- BP in P-6m2: LDA V/N 15.5 Å³/atom; vs measured: BP (F-43m): volume = 11.68 Å³/atom (diffraction)
- ScInAl2O6 in R32, R32 order with 0% unlike pairs: GGA-PBEsol V/N 10.3 Å³/atom
- NaAgSe in No. 129: r²SCAN V/N 23.5 Å³/atom
- LiFeS2O8 in No. 12, -1.5% equibiaxial strain in (100): SevenNet-l3i5 (machine-learned potential) V/N 11.9 Å³/atom
- SnGe11 in P3m1: GFN1-xTB (tight binding) V/N 24.9 Å³/atom
- Cs2AgBiCl6 (cesium silver bismuth chloride) in No. 123: GGA-PBEsol V/N 31.4 Å³/atom; vs measured: Cs2AgBiCl6 (Fm-3m): volume = 31.43 Å³/atom (293 K, diffraction)
- Nb3MoO8 in No. 21, +0.75% uniaxial strain parallel to [001]: GGA-PBEsol V/N 11.5 Å³/atom
- GaVC2 in No. 186: revPBE V/N 12.6 Å³/atom
- Ge2SiC in P3m1, -1.5% biaxial strain in the (0001) plane: LDA V/N 15.7 Å³/atom
- 2H-SnS2 in P-3m1, -1% uniaxial strain along [1-100]: r2SCAN+D3(BJ) V/N 22.8 Å³/atom
- In6P3As2Sb in P3m1, -1.5% biaxial strain in the (0001) plane: PW91 V/N 28.8 Å³/atom
- ZrSi2N4 in I-42d: GFN1-xTB (tight binding) V/N 11.3 Å³/atom
- Sr2AlTaO6 (strontium aluminum tantalate) in No. 123: GGA-PBEsol V/N 12.0 Å³/atom
- SrAu4CTe in No. 160: GGA-PBE V/N 21.9 Å³/atom
- gamma-indium monoselenide in No. 160: CHGNet 0.3.0+D3(BJ) (machine-learned potential) V/N 29.1 Å³/atom
- Pd6MoSi6 in No. 191: GGA-PBEsol V/N 14.5 Å³/atom
- InAg7O4 in No. 12, +0.75% equibiaxial strain in (001): GGA-PBEsol V/N 17.7 Å³/atom
- CoNiAl2 in No. 123, at p = 16 GPa: MACE-MPA-0 (machine-learned potential) V/N 11.0 Å³/atom
- SnSi5Ge6 in C2, +3% uniaxial strain along [010]: GFN1-xTB (tight binding) V/N 24.0 Å³/atom
- ordered Hf0.25Ti0.75Si in No. 6: MACE-MPA-0 (machine-learned potential) V/N 15.4 Å³/atom
- ordered Si0.5Ge0.25Sn0.25 in No. 156, +1.5% uniaxial strain parallel to [11-20]: PET-OMAD-S (machine-learned potential) V/N 24.2 Å³/atom
- SbTaS2Se2 in No. 187, -1% uniaxial strain parallel to [11-20]: PBE+D3(BJ) V/N 21.7 Å³/atom
- Sc3BSn in Pm-3m: r²SCAN V/N 20.1 Å³/atom; vs measured: volume = 19.10 Å³/atom (diffraction)
- SnReS2Se2 in No. 156: rev-vdW-DF2 V/N 21.8 Å³/atom